DFT results

r2SCAN predicts that NiAs-type PdSb has a volume of 20.6 Å³ per atom. Experimentally, PdSb (P63/mmc) has a volume of 20.10 Å³/atom (diffraction).